DFT results

α-ClIn, cell and ions relaxed in r2SCAN+rVV10 / r2SCAN with spin-orbit coupling / calculated bandgap energy 2.25 eV
rock-salt ClNa (No. 225), geometry optimized with r2SCAN / an optimally tuned hybrid / calculated minimum direct energy gap 9.06 eV; vs measured: band gap 8.5 eV (ClNa type)
α-CuN3 / r2SCAN0 / calculated bandgap energy 3.73 eV; vs measured: band gap 4.17 eV
FeB-type SiZr / MS2 / volume per atom 17.5 Å³ per atom; vs measured: volume 17.41 Å³/atom (diffraction)